DFT results

At the PBEsol level, Ni5S8 in C2/m shows a density of states N(E) averaged over approximately EF ± 0.4 eV of 0.577 states/eV per atom. According to rVV10, TeMoO6 in P21/m (remark: doubtful) has a density of states N(E) averaged over approximately EF ± 0.4 eV of 0.168 states/eV per atom. According to r²SCAN+SOC, In2Al4As4BiP in P3m1 (at a pressure of 1.5 GPa) has a density of states N(E) averaged over approximately EF ± 0.4 eV of 0.125 states/eV per atom. According to vdW-DF-C09, YSc4AlN6 in P4mm (under biaxial strain of +2% in the (001) plane, other dimensions fixed) (remark: doubtful: the average over energy may be far from the value at the Fermi level itself, and can even change the other way) has a density of states N(E) averaged over approximately EF ± 0.4 eV of 0.033 states/eV per atom. At the LDA level, Hf4Mo3C3N4 in I4mm shows a density of states N(E) averaged over approximately EF ± 0.4 eV of 0.531 states/eV per atom. At the r²SCAN level, TiW2NbO8 in Pmmm shows a density of states N(E) averaged over approximately EF ± 0.4 eV of 0.475 states/eV per atom. At the PBEsol level, MnFeNi2P2 in Pmn21 (-1% biaxial strain in the (001) plane) shows a density of states N(E) averaged over approximately EF ± 0.4 eV of 0.674 states/eV per atom, a DOS spin polarization near EF of -46.59 %, a maximum spin magnetic moment on a single atom of 1.760 Bohr magnetons, a strain-induced change in total energy of 2.346 meV atom⁻¹ and an avg. in-plane stress (+ = tension) of -3.413 GPa. At the PBE level, Co3Ni2Si10 in Immm (ε_[100] = +2.4%, uniaxial) shows a density of states N(E) averaged over approximately EF ± 0.4 eV of 0.230 states/eV per atom, a strain-induced change in total energy of 4.937 meV atom⁻¹ and a σ (uniaxial, tension positive) of 5.039 GPa. At the GFN1-xTB (tight binding) level, TaW2MoS8 in P3m1 (ε_[1-100] = +3%, uniaxial) (remark: doubtful: it relaxed to a cell whose proportions differ from the given one's by over 8%) shows a density of states N(E) averaged over approximately EF ± 0.4 eV of 0.242 states/eV per atom, a strain-induced change in total energy of 7.464 meV atom⁻¹ and a σ (uniaxial, tension positive) of 4.510 GPa. According to PBEsol, Si6C4SnGe in P1 (remark: doubtful: it relaxed to a cell whose proportions differ from the given one's by over 8%) has a density of states N(E) averaged over approximately EF ± 0.4 eV of 0.202 states/eV per atom. According to r²SCAN+rVV10, HfZr2NbO8 in R-3m (at 2.5 GPa) (remark: doubtful) has a density of states N(E) averaged over approximately EF ± 0.4 eV of 0.321 states/eV per atom. At the PBEsol level, Li6CdTl5 in P3m1 shows a density of states N(E) averaged over approximately EF ± 0.4 eV of 0.348 states/eV per atom. According to r²SCAN, Mg2HgIn2Bi in Pm has a density of states N(E) averaged over approximately EF ± 0.4 eV of 0.378 states/eV per atom. At the revPBE level, D03 Fe3Ga (ferromagnetic) shows a density of states N(E) averaged over approximately EF ± 0.4 eV of 0.941 states/eV per atom, a DOS spin polarization near EF of -45.51 % and a maximum spin magnetic moment on a single atom of 2.450 Bohr magnetons. In experiments on Fe3Ga (Fm-3m), the ordered moment is 2.5 μB (for Fe). According to PBE, Co2Si-type dinickel germanide has a density of states N(E) averaged over approximately EF ± 0.4 eV of 0.465 states/eV per atom. At the PBEsol level, GeSiCSn in P3m1 shows a density of states N(E) averaged over approximately EF ± 0.4 eV of 0.203 states/eV per atom.